rhombohedral KYSe₂ in R3̄m, rhombohedral
functional: DFT (r2SCAN)
calculated min. direct gap: 3.179 eV

cubic C in Fd3̄m, cubic, external pressure of 12 GPa
functional: HSE06@PBE
calculated min. direct gap: 7.025 eV
experiment: C (diamond, Fd-3m) at ambient pressure: smallest direct gap = 7.02 eV (single crystal, 295 K, type IIb, optical)

galena (PbS) in Fm-3m
functional: WC
calculated min. direct gap: 0.203 eV
experiment: smallest direct gap = 0.41 eV (rocksalt, 300 K)

zinc-blende InP in F-43m, at 2 GPa
functional: PBEsol+D3(BJ)
calculated min. direct gap: 0.915 eV
experiment: InP (F-43m) at ambient pressure: band gap = 1.35 eV (300 K)

tetragonal MgZnO₂ in I4̄2d, tetragonal
functional: mBJ
calculated min. direct gap: 3.854 eV
experiment: MgZnO2 (alloy, P63mc): band gap = 4.5 eV (film)

half-Heusler ScNiSb in F-43m, +1.5% biaxial strain in the (001) plane
functional: DFT (PBEsol)
calculated min. direct gap: 1.224 eV

hexagonal SiC in P6̄m2, hexagonal, -1.5% (0001) biaxial strain
functional: r2SCAN+rVV10
calculated min. direct gap: 2.401 eV
experiment: unstrained SiC (cubic, F-43m): smallest direct gap = 6.0 eV (300 K)

NaZnAs in P4/nmm
functional: HSE06@PBE
calculated min. direct gap: 1.279 eV

cubic LiZnN in F4̄3m, cubic, external pressure of 10 GPa
functional: HSE03
calculated min. direct gap: 2.125 eV
experiment: LiZnN (F-43m) at ambient pressure: band gap = 1.98 eV (photoacoustic spectroscopy)

trigonal InAlPSb in P3m1, trigonal
functional: DFT (r2SCAN)
calculated min. direct gap: 0.446 eV

tetragonal B₂NP in P4̄m2, tetragonal, ε = +4.5% along [001], all other strain components zero
functional: B3LYP
calculated min. direct gap: 2.397 eV

trigonal Zn₂SSe in P3m1, trigonal
functional: DFT (LDA)
calculated min. direct gap: 1.357 eV

tetragonal InGaN₂ in P4̄m2, tetragonal
functional: GW (G0W0@PBE)
calculated min. direct gap: 0.895 eV
experiment: In0.5Ga0.5N (alloy, wurtzite, P63mc): band gap = 1.75 eV (film, 295 K, optical absorption)

cubic BAs in F4̄3m, cubic, external pressure of 5 GPa
functional: GW (G0W0@PBEsol)
calculated min. direct gap: 4.165 eV
experiment: BAs (zinc blende, F-43m) at ambient pressure: smallest direct gap = 4.12 eV (300 K, spectroscopic ellipsometry)

tetragonal Cd₄SeTe₃ in P4̄m2, tetragonal, keeping the Hg₄SeTe₃ lattice
functional: PBEsol0
calculated min. direct gap: 1.840 eV

ZnO in F-43m, at 5 GPa
functional: WC
calculated min. direct gap: 0.650 eV
experiment: ZnO (zinc blende, F-43m) at ambient pressure: band gap = 3.27 eV

CaZn3O4 in P-43m
functional: PBE+D3(BJ)
calculated min. direct gap: 1.636 eV

vacancy-ordered double perovskite Cs₂SnCl₆, -1% (001) biaxial strain
functional: HSE06@PBE
calculated min. direct gap: 3.973 eV
experiment: unstrained Cs2SnCl6 (Fm-3m): optical gap = 4.89 eV (powder, diffuse reflectance)

antifluorite Li₂Se, external pressure of 1.5 GPa
functional: GW (G0W0@PBE)
calculated min. direct gap: 5.303 eV

rhombohedral Al₄C₃
functional: mBJ
calculated min. direct gap: 2.714 eV

cubic Li₂CuSb in F4̄3m, cubic, -2% uniaxial deformation along [111]
functional: GW (G0W0@PBE)
calculated min. direct gap: 1.432 eV

spinel CdAl₂S₄
functional: HSE06@PBE
calculated min. direct gap: 3.525 eV
experiment: CdAl2S4 (tetragonal, I-4): band gap = 4.2 eV (approximate)

delafossite CuAlO₂ in R3̄m, rhombohedral, external pressure of 8 GPa
functional: HSEsol
calculated min. direct gap: 3.862 eV

alpha-GaN
functional: PBE0
calculated min. direct gap: 3.946 eV
experiment: band gap = 3.4 eV (2H)

trigonal ScAlN₂ in P3m1, trigonal, +2.4% (0001) biaxial strain
functional: hybrid DFT (HSE06)
calculated min. direct gap: 4.021 eV

zircon-type YAsO₄ in I4₁/amd, tetragonal
functional: HSE06@PBE
calculated min. direct gap: 5.715 eV

cubic NbFeSb in F4̄3m, cubic, external pressure of 3 GPa
functional: hybrid DFT (HSE06)
calculated min. direct gap: 2.060 eV

alpha-alane (AlH₃), +0.75% (0001) biaxial strain
functional: GW (G0W0@PBE)
calculated min. direct gap: 4.691 eV
experiment: unstrained AlH3 (R-3c): optical gap = 3.72 eV (powder, UV-vis diffuse reflectance absorption edge)

cubic SrCl₂
functional: DFT (PBEsol)
calculated min. direct gap: 5.348 eV
experiment: band gap = 7.5 eV (Cl K and L2)

trigonal Al₃PAs₂ in P3m1, trigonal
functional: GW (G0W0@PBE)
calculated min. direct gap: 2.852 eV

rock-salt SrS in Fm3̄m, cubic, -1% uniaxial deformation along [001]
functional: DFT (PBE)
calculated min. direct gap: 3.039 eV
experiment: unstrained SrS (NaCl structure, Fm-3m): smallest direct gap = 4.83 eV (2 K, at X)

orthorhombic TiSiO₄ in Cmmm, orthorhombic
functional: DFT (PBEsol)
calculated min. direct gap: 1.096 eV